DFT results

Q: What does DFT (PBE) give for the (001) surface of rutile GeO2 in P42/mnm (8.7 Å film)?
A: The ionization potential is 7.02 eV.

Q: What does PBE+D3(BJ) give for a (11-20)-oriented surface of ordered In0.8Ga0.2Sb in No. 160 (thickness t = 9.3 Å)?
A: The ionization potential is 4.57 eV.

Q: What does HSEsol give for the (100) surface of ramsdellite MnO2 in Pnma (18.1 Å film) (remark: not the ground state; doubtful: the step to a band edge, which was taken from another method's bands, may not hold here)?
A: The ionization potential is 8.61 eV.

Q: What does rSCAN give for a (110) thin film of aluminum nitride (AlN) (with a thickness of about 11 Å)?
A: The ionization potential is 5.88 eV.

Task: estimate the LAK result for a 2D form of 3R-molybdenum disulfide in No. 160 (layer number N = 1).
Answer: ionization potential 6.18 eV
In experiments on MoS2 (2H monolayer, P63/mmc), the ionisation energy is 6.02 eV (monolayer, UPS).

Task: estimate the DFT (PBE) result for the (010) surface of Si3Ge2Sn in Imm2 (4.0 Å film, hydrogen-capped).
Answer: ionization potential 4.57 eV

Task: estimate the r2SCAN meta-GGA result for a (001) thin film of magnesium oxide (MgO) (thickness ≈ 8 Å, Ni substituted for the outermost Mg).
Answer: ionization potential 4.34 eV

Task: estimate the PBE0@PBE result for a (001)-oriented surface of orthorhombic tantalum(V) nitride (thickness t = 15.5 Å).
Answer: ionization potential 5.82 eV
In the lab, Ta3N5 (orthorhombic, Cmcm) shows an ionisation energy of 6.2 eV (nanostructure, UPS).

Q: What does HSE06@PBE give for a 2D form of ordered Sn0.5Ge0.5Se in No. 11 (layer number N = 1)?
A: The ionization potential is 5.02 eV.

Q: What does DFT (PBE) give for a (110) thin film of gallium arsenide (GaAs) (thickness ≈ 10 Å, P substituted for the outermost As)?
A: The ionization potential is 5.10 eV.

Q: What does LDA+SOC give for a sheet of WSSe in R3m (1 layer) (remark: doubtful)?
A: The ionization potential is 5.79 eV.

Q: What does DFT (PBEsol) give for the (010) surface of Zn5SSe3Te in Imm2 (8.0 Å film)?
A: The ionization potential is 5.28 eV.